crystal  symmetry  case  method  remark  highest zone-center phonon frequency [cm-1]  expt.
SiGe  Amm2  (100) biaxial strain, ε∥ = +2.4%, ε⊥ = 0  PET-MAD-S 1.6 (machine-learned potential)  without LO-TO splitting  435  Si0.5Ge0.5 (diamond-type random alloy, Fd-3m): highest zone-centre phonon = 490 cm⁻¹ (film, 300 K, Raman scattering)
Pt3Ni3Al2  Pmmm  -  EAM (force field)  without LO-TO splitting  307  -
Sn2GeSi  P-4m2  under 4.5 GPa  GFN1-xTB (tight binding)  without LO-TO splitting  375  -
Pb4SeSTe2  P2/m  -  PBE  without LO-TO splitting  149  -
B2NP  R3m  -  PBEsol  without LO-TO splitting  991  -
Ba2ZrPbO6  P4/mmm  -  SevenNet-l3i5 (machine-learned potential)  without LO-TO splitting  641  -
MgCdF4  Cmmm  -  PBE  without LO-TO splitting  470  -
CaZnTi2O6  P4/mmm  -  rigid-ion Morse (force field)  without LO-TO splitting  772  -
cubic titanium carbide  -  uniaxial strain ε = -1% along [001]  GFN1-xTB (tight binding)  without LO-TO splitting  413  -
hcp nickel  P63/mmc  -  revPBE  without LO-TO splitting  223  -
In3PAs2  Pmm2  (001) biaxial strain, ε = -2%  GFN1-xTB (tight binding)  without LO-TO splitting  342  -
Pb2TiSnO6  P4mm  -  MACE-MPA-0 (machine-learned potential)  without LO-TO splitting  713  -
ZrPI  -  isolated sheet  PBEsol  without LO-TO splitting  323  -
marcasite-type ruthenium diarsenide  -  under 8 GPa  PBEsol  without LO-TO splitting  324  -
rock-salt lanthanum monotelluride  -  -  PBEsol  without LO-TO splitting  156  -
rhodium(III) sulfide (Rh2S3)  R-3c  under 1.5 GPa  r²SCAN  without LO-TO splitting  427  -
L10 NiCu  P4/mmm  (001) biaxial strain, ε = -2.4%  LDA  without LO-TO splitting  301  -
NiW  R-3m  -  PET-OMat-S (machine-learned potential)  without LO-TO splitting  215  -
GeSiC2  P3m1  (0001) biaxial strain, ε = +2%  PBEsol  without LO-TO splitting  839  -
Mn2TeSe  R-3m  -  PET-OMat-S (machine-learned potential)  without LO-TO splitting  187  -
YCd3  Fm-3m  under 3 GPa  r²SCAN  without LO-TO splitting  170  -
IrCoAl2  Fm-3m  -  r²SCAN  without LO-TO splitting  362  -
Ge2STe  Pm  +0.8% biaxial strain in the (001) plane  PET-OMat-S (machine-learned potential)  without LO-TO splitting  259  -
Ge2Ga2Se5  P-3m1  -  LDA  without LO-TO splitting  235  -